First-principles data

Au3PS4 (P-43m) by GAM (remark: without LO-TO splitting) -> top zone-centre optical mode 470 1/cm
Al₂La₄O (No. 139) by DFT (PBEsol) (remark: without LO-TO splitting) -> top zone-centre optical mode 363 1/cm
LaYSbP (R3m) by PET-OMAD-S (machine-learned potential) (remark: without LO-TO splitting) -> top zone-centre optical mode 229 1/cm
PbBa₄O₅ (No. 87) by DFT (PBEsol) (remark: without LO-TO splitting) -> top zone-centre optical mode 297 1/cm
CuAu-ordered CuInS2 (P-4m2) by vdW-DF2 (remark: without LO-TO splitting) -> top zone-centre optical mode 259 1/cm; vs lab value: CuInS2 (I-42d): highest zone-centre phonon 328 cm⁻¹ (infrared spectroscopy)
In₈Pd (No. 139) by SevenNet-l3i5 (machine-learned potential) (remark: doubtful: it relaxed to a cell whose proportions differ from the given one's by over 8%; without LO-TO splitting) -> top zone-centre optical mode 99 1/cm
PtFeF₆ (No. 148) by SevenNet-l3i5 (machine-learned potential) (remark: without LO-TO splitting) -> top zone-centre optical mode 464 1/cm
C4H3IN2 (Pnma) by rVV10 (remark: without LO-TO splitting) -> top zone-centre optical mode 3077 1/cm
Ni8Li3ZnGe4 (I4/mmm) by DFT (PBEsol) (remark: without LO-TO splitting) -> top zone-centre optical mode 508 1/cm
GaNiIrCd (No. 216) by r2SCAN meta-GGA (remark: without LO-TO splitting) -> top zone-centre optical mode 203 1/cm
AlAgIrNb (No. 131) by PET-OMat-S (machine-learned potential) (remark: without LO-TO splitting) -> top zone-centre optical mode 323 1/cm
CdCa₃O₄ (No. 47) by MACE-MPA-0 (machine-learned potential) (remark: without LO-TO splitting) -> top zone-centre optical mode 442 1/cm
BiInTe (No. 62) by PET-OMat-S (machine-learned potential) (remark: doubtful: it relaxed to a cell whose proportions differ from the given one's by over 8%; without LO-TO splitting) -> top zone-centre optical mode 166 1/cm
MoTaCr₂C₄ (No. 25) by MACE-MPA-0 (machine-learned potential) (remark: without LO-TO splitting) -> top zone-centre optical mode 571 1/cm
Cu₃Au₅ (No. 123) by DFT (PBEsol) (remark: without LO-TO splitting) -> top zone-centre optical mode 203 1/cm
VNi (P4/mmm) by DFT-LDA (remark: without LO-TO splitting) -> top zone-centre optical mode 292 1/cm
Ni₂TaP₂ (No. 164) by DFT (PBEsol) (remark: without LO-TO splitting) -> top zone-centre optical mode 421 1/cm
SiO2 (Ia-3d), -0.75% biaxial strain in the (111) plane by r2SCAN meta-GGA (remark: without LO-TO splitting) -> top zone-centre optical mode 1227 1/cm; vs lab value: unstrained SiO2 (P42/mnm): highest zone-centre phonon 966.2 cm⁻¹ (Raman)
RhIrW₆ (No. 200) by DFT (PBEsol) (remark: without LO-TO splitting) -> top zone-centre optical mode 261 1/cm
Al₃In₄AgBa₂ (No. 115) by PET-OMat-S (machine-learned potential) (remark: without LO-TO splitting) -> top zone-centre optical mode 252 1/cm
ZrPbN₂ (No. 122) by DFT (PBEsol) (remark: without LO-TO splitting) -> top zone-centre optical mode 758 1/cm
C₈H₂₈F₆N₂O₄V₂ (No. 2) by r2SCAN+D3(BJ) (remark: without LO-TO splitting) -> top zone-centre optical mode 3358 1/cm
Sc₂BC₂ (No. 139), +1.5% biaxial strain in the (001) plane by DFT (PBEsol) (remark: without LO-TO splitting) -> top zone-centre optical mode 1327 1/cm
Ti₃Si₅C₈ (No. 156) by PET-OMAD-S (machine-learned potential) (remark: without LO-TO splitting) -> top zone-centre optical mode 838 1/cm